When tetragonal BiVZr (I4/mmm) is calculated with PBEsol, the cell volume per atom is 21 Å3/atom.
We ran PET-OMAD-S (machine-learned potential) on tetragonal ZnMg2N2 (I4/mmm) (+1% uniaxial strain along [100]) and found that its average κ_L at 300 K is 12.43 W/mK, its lattice contribution to the thermal conductivity normal to the c axis at 300 K is 11.86 W/mK, its phonon thermal conductivity along the c-axis at 300 K is 13.56 W/mK and its average lattice thermal conductivity of the isotopically pure crystal at 300 K is 13.14 W/mK.
We ran PBEsol on tetragonal Sr4PBiO (I4mm) (remark: doubtful) and found that its ε(0) is 26.
When monoclinic K2Te5 (C2/m) is calculated with PBEsol, the cell volume per atom is 36 Å3/atom.
When tetragonal thorium nitride iodide (P4/nmm) is calculated with HSE06+D3(BJ), the cell volume per atom is 24 Å3/atom.
We ran PET-OMAD-S (machine-learned potential) on Y3CuSi2Al3 (P-62m) and found that its polycrystalline shear modulus in the Voigt-Reuss-Hill approximation is 54.86 GPa, its Hill Young's modulus E_H is 136.0 GPa, its elastic stiffness constant C11 is 140.6 GPa, its elastic stiffness constant C12 is 59.78 GPa, its elastic stiffness constant C13 is 56.41 GPa and its elastic stiffness constant C33 is 158.6 GPa.
We ran HSE06 on MgSnSiO5 (Cc) and found that its computed bandgap is 5.1 eV.
When rhombohedral PbCdSSe (R3m) is calculated with PBEsol, the average ε_∞ is 7.741 and the static refractive index n(0) averaged over directions is 2.782.
When monoclinic SnZnCu2S2Se2 (C2) is calculated with r2SCAN, the cell parameter a is 12.43 Å, the lattice constant b is 5.536 Å, the c-axis lattice parameter is 5.550 Å, the density is 5.176 g/cm^3, the mean nearest-neighbor separation is 2.348 Å and the conventional unit cell angle β is 116.4 °.
When orthorhombic Mg2BaAs2 (Fddd) is calculated with r2SCAN, the bulk modulus K is 48 GPa.
When Zn2MgO3 (P-3m1) is calculated with PBEsol+D3(BJ), the cell volume per atom is 9 Å3/atom.
When tetragonal NbZrSb (I4/mmm) is calculated with optB88-vdW, the electronic DOS in a window of about ±0.2 eV centered on the Fermi energy is 0.584 states/eV per atom.
Experimentally, NaNbO3 (R-3) has a volume of 12.83 Å³/atom (diffraction). We ran optB86b-vdW on ilmenite-type sodium niobate and found that its cell volume per atom is 13 Å3/atom.
When tetragonal Cr5Ta3 (P4/mmm) is calculated with PET-OMat-S (machine-learned potential), the polycrystalline shear modulus in the Voigt-Reuss-Hill approximation is 76.11 GPa, the Hill Young's modulus E_H is 204.4 GPa, the elastic stiffness constant C11 is 358.7 GPa, the elastic stiffness constant C12 is 145.5 GPa, the elastic stiffness constant C13 is 148.2 GPa and the elastic stiffness constant C33 is 353.2 GPa.
We ran PBEsol on Al3PAsSb (C2221) (at 4.5 GPa) and found that its lowest q = 0 optical phonon frequency ν_opt (minus sign if imaginary) is 62.13 cm-1, its average κ_L at 300 K is 21.49 W/mK and its average lattice thermal conductivity of the isotopically pure crystal at 300 K is 21.69 W/mK.
When SrCa3Ag6In2 (R3m) is calculated with PBEsol, the bulk modulus K is 59 GPa.
We ran SevenNet-0 (machine-learned potential) on rhombohedral MoGeO2 (R-3m) (-1% uniaxial strain along [11-20]) and found that its lowest q = 0 optical phonon frequency ν_opt (minus sign if imaginary) is 66.13 cm-1.
When trigonal Ni2ZrAs2 (P-3m1) is calculated with PBEsol, the lowest q = 0 optical phonon frequency ν_opt (minus sign if imaginary) is 89.27 cm-1.
We ran PET-OMat-S (machine-learned potential) on Co4Ni (Immm) (+1.2% biaxial strain in the (100) plane) and found that its total energy per atom referenced to zero strain is 3.721 meV/atom and its ⟨σ_∥⟩ (tension positive) is 4.522 GPa.
When rhombohedral Al4Cu (R-3m) is calculated with optPBE-vdW, the electronic DOS in a window of about ±0.2 eV centered on the Fermi energy is 0.377 states/eV per atom.
We ran PBEsol on tetragonal PtRuSc2 (P4/mmm) (+3% biaxial strain in the (100) plane, other dimensions held) and found that its mean nearest-neighbor separation is 2.814 Å, its shortest Sc–X distance (X in the first shell) is 2.796 Å and its maximum distance from Sc to its first-shell neighbors is 3.371 Å.
We ran PBEsol on tetragonal AgCuB2S4 (I-4) (-1.2% biaxial strain in the (100) plane) and found that its lowest q = 0 optical phonon frequency ν_opt (minus sign if imaginary) is 60.53 cm-1.
When Ba4H4At3I (I4mm) is calculated with r2SCAN, the cell volume per atom is 31 Å3/atom.
When tetragonal Cr3V2 (I4/mmm) (+0.5% biaxial strain in the (110) plane) is calculated with r2SCAN, the lowest q = 0 optical phonon frequency ν_opt (minus sign if imaginary) is 126.8 cm-1.
We ran PBEsol on Hf2NbC3 (P-3m1) and found that its lowest q = 0 optical phonon frequency ν_opt (minus sign if imaginary) is 121.7 cm-1, its ab-plane electron-phonon resistivity at 300 K is 23.43 μΩ-cm, its c-axis resistivity due to electron-phonon scattering at 300 K is 20.48 μΩ-cm, its electron-phonon coupling parameter is 0.467 and its mean free path l_e of conduction electrons at 300 K is 6.521 nm.
We ran HISS on monoclinic RbCl2 (C2/m) (on the lattice of CsCl2) (remark: without LO-TO splitting) and found that its highest Γ-point phonon frequency is 513 cm-1.
Experimentally, unstrained Cu2GeSe3 (Cc) has a volume of 21.48 Å³/atom (293 K, diffraction). We ran r2SCAN on orthorhombic copper germanium selenide (-0.5% biaxial strain in the (001) plane) and found that its cell volume per atom is 21 Å3/atom.
When orthorhombic ordered Si0.5Ge0.125Sn0.375 (Pmm2) (+1.6% biaxial strain in the (010) plane, other dimensions held) is calculated with PBEsol, the electronic DOS in a window of about ±0.2 eV centered on the Fermi energy is 0.055 states/eV per atom, the total energy per atom referenced to zero strain is 6.180 meV/atom and the ⟨σ_∥⟩ (tension positive) is 2.348 GPa.
We ran GFN1-xTB (tight binding) on rhombohedral Ga2InBAs4 (R3m) (-1.6% biaxial strain in the (0001) plane) and found that its total energy per atom referenced to zero strain is 4.179 meV/atom and its ⟨σ_∥⟩ (tension positive) is -2.040 GPa.
We ran WC on BaMgAu2Zn (I-4m2) and found that its electronic DOS in a window of about ±0.2 eV centered on the Fermi energy is 0.420 states/eV per atom.
When monoclinic Y3GdO4F4 (Cm) is calculated with SevenNet-0 (machine-learned potential), the polycrystalline shear modulus in the Voigt-Reuss-Hill approximation is 57.25 GPa, the Hill Young's modulus E_H is 148.6 GPa, the highest zone-center phonon frequency of the computed cell is 529.4 cm-1, the energy of mixing ΔE_mix (reference states: GdOF and YOF, both in space group R-3m) is 1.046 meV/atom, the Poisson's ratio (Voigt–Reuss–Hill average) is 0.298 and the polycrystalline longitudinal elastic wave velocity v_l is 5.903 km s⁻¹.
We ran MACE-MPA-0 (machine-learned potential) on Ge2Si3C2 (R3m) (at 6 GPa) and found that its cell volume per atom is 14 Å3/atom.